Calculations on Co15Ni8B6 (Fm-3m) with GGA-PBE yield a cell volume per atom of 9.7 Å³ per atom.
Calculations on HfTiN₂ (P6̄m2, hexagonal) with LAK (remark: doubtful: it includes the strain energy of another functional's geometry) yield a formation energy per atom of -1.71 eV/atom.
With GGA-PBE, we obtain for GaAl₂BP₄ (Pm, monoclinic) (under biaxial strain of +2% in the (001) plane) a longest P bond length in the first coordination shell of 2.459 Å and a strain along the (001) plane normal of -1.651 %.
Calculations on CdZnSe2 (P-4m2) with PET-MAD-S 1.6 (machine-learned potential) yield a G_Hill of 21.39 GPa, a VRH Young's modulus of 56.68 GPa, an elastic constant C11 of 86.81 GPa, an elastic constant C12 of 27.33 GPa, an elastic constant C13 of 45.94 GPa and an elastic constant C33 of 74.61 GPa.
Calculations on 3C-metallic silver with r²SCAN yield an elastic constant C44 of 45.16 GPa. As measured, Ag (Fm-3m) has a C44 of 46.12 GPa (single crystal, 293 K, adiabatic).
With GGA-PBEsol, we obtain for a sheet of AgBiCl₄ an electron affinity (EA) of 4.58 eV.
With GGA-PBEsol, we obtain for GaAlAs2 (P3m1) a cell volume per atom of 22.8 Å³ per atom.
Calculations on NbVO₅ (Cm, monoclinic) (biaxially strained by +1.6% in the (001) plane, cell otherwise fixed) with PET-OMat-S (machine-learned potential) yield a total energy per atom referenced to zero strain of 8.012 meV per atom and a direction-averaged in-plane stress σip (positive for tension) of 5.613 GPa.
Calculations on Cd₂GeSiO₆ (R3, rhombohedral) (+2.4% [0001] uniaxial strain, lateral dimensions fixed) with GGA-PBEsol yield a calculated VBM–CBM gap of 1.82 eV.
Calculations on GaAlN₂ (P3m1, trigonal) (biaxially strained by +2% in the (0001) plane, cell otherwise fixed) with HSE06@PBE yield a calculated minimum direct band gap of 3.628 eV.
Calculations on GaBNP (P3m1, trigonal) (under 15 GPa) with r²SCAN (remark: without LO-TO splitting) yield a highest-frequency Γ mode without LO–TO splitting of 946 cm-1.
Calculations on AgGaSSe (Cc, monoclinic) with DFT-LDA yield a cell volume per atom of 22.2 Å³ per atom.
Calculations on Ca₂BiNbO₆ (Amm2, orthorhombic) with AM05 yield a calculated VBM–CBM gap of 3.21 eV.
Calculations on rhombohedral barium metatitanate (R3m, rhombohedral) (uniaxially strained by +1.6% along [0001]) with CHGNet 0.3.0+D3(BJ) (machine-learned potential) yield a total energy per atom referenced to zero strain of 2.272 meV per atom and a tension-positive uniaxial stress of 3.268 GPa.
Calculations on rock-salt SnS (Fm-3m) with r²SCAN yield a cell volume per atom of 24.5 Å³ per atom. Experimentally, SnS (Fm-3m) has a volume of 24.39 Å³/atom (diffraction).
With PET-OMAD-S (machine-learned potential), we obtain for Al4P2BiSb (Pmm2) a B0 of 62 GPa.
With PET-OMat-S (machine-learned potential), we obtain for SnSi9 (I-4) a lowest zone-centre optic mode frequency (negative when imaginary) of 124.5 cm-1.
Calculations on AlWN₂ (R3̄m, rhombohedral) with PET-MAD-S 1.6 (machine-learned potential) (remark: without LO-TO splitting) yield a highest-frequency Γ mode without LO–TO splitting of 797 cm-1.
With r²SCAN, we obtain for w-boron nitride (remark: doubtful: it includes the strain energy of another functional's geometry) a total energy with respect to the P6̄m2 structure of 91.86 meV per atom.
Calculations on CuZnAs (F-43m) (-1% biaxial strain in the (001) plane) with GGA-PBEsol yield a ρ of 6.914 g cm⁻³, an average nearest-neighbor distance of 2.515 Å, a shortest As–X distance (X in the first shell) of 2.515 Å, a longest As bond length in the first coordination shell of 2.515 Å and a strain along the (001) plane normal of 1.653 %.
Calculations on Zn₃S₂Se (P3m1, trigonal) (under biaxial strain of +1.2% in the (112̄0) plane) with GLLB-SC yield a calculated minimum direct band gap of 2.353 eV.
Calculations on In₃GaSbAs₃ (Pmm2, orthorhombic) (under biaxial strain of -1% in the (001) plane) with DFT-LDA yield a total energy per atom referenced to zero strain of 1.413 meV per atom and a direction-averaged in-plane stress σip (positive for tension) of -0.827 GPa.
Calculations on bct Sn (I4/mmm) (-3.6% uniaxial strain along [100], other dimensions held) with r²SCAN yield an average nearest-neighbor distance of 3.248 Å, a shortest Sn–X distance (X in the first shell) of 3.248 Å and a longest Sn bond length in the first coordination shell of 3.450 Å.
Calculations on MgZnO2 (Cmmm) (+1.6% biaxial strain in the (001) plane, other dimensions held) with PBE+D3 yield a total energy per atom referenced to zero strain of 4.100 meV per atom and a direction-averaged in-plane stress σip (positive for tension) of 3.178 GPa.
With PBE+U, we obtain for BaYFe3O7 (Cmm2) a calculated lowest unoccupied minus highest occupied band energy on the Brillouin-zone sampling grid (can exceed the band gap, 0 if smaller than 0.1 eV) of 2.78 eV.
With GGA-PBEsol, we obtain for Fe4RhCo3 (P4/mmm) (at 9 GPa) a ΔV/V0 of -3.691 %.
With revTPSS, we obtain for WIrO₄ (P4̄2₁m, tetragonal) a density of states N(E) averaged over approximately EF ± 0.4 eV of 0.460 states/eV per atom.
With revPBE, we obtain for zinc-blende GaSb (F-43m) (+1.6% biaxial strain in the (110) plane) a cell volume per atom of 31.4 Å³ per atom.
With HSE06@PBE, we obtain for molybdenum sulfoselenide (P6̄m2, hexagonal) a calculated VBM–CBM gap of 0.87 eV. Experimentally, MoSeS (P3m1) has an optical gap of 1.78 eV (film, 1 layer, 0 K, photoluminescence of the neutral exciton).
With RPBE, we obtain for B2 MnZn (Pm3̄m, cubic) (under biaxial strain of +1.6% in the (001) plane) a density of states N(E) averaged over approximately EF ± 0.4 eV of 0.552 states/eV per atom, a max. atomic spin moment ms of 3.743 Bohr magnetons, a total energy per atom referenced to zero strain of 0.065 meV per atom and a direction-averaged in-plane stress σip (positive for tension) of 0.451 GPa. Experimentally, unstrained Mn0.50Zn0.50 (alloy, β1, CsCl type, Pm-3m) has an ordered moment of 3.4 μB (for Mn, canted, total Mn moment, neutron diffraction).
With GGA-PBEsol, we obtain for a sheet of BiSbTe₃ (remark: without LO-TO splitting) a highest-frequency Γ mode without LO–TO splitting of 170 cm-1.
Calculations on a sheet of InSbSe2Te (on the lattice of BiSbSe2Te) with PBE0@PBE yield a calculated minimum direct band gap of 2.154 eV.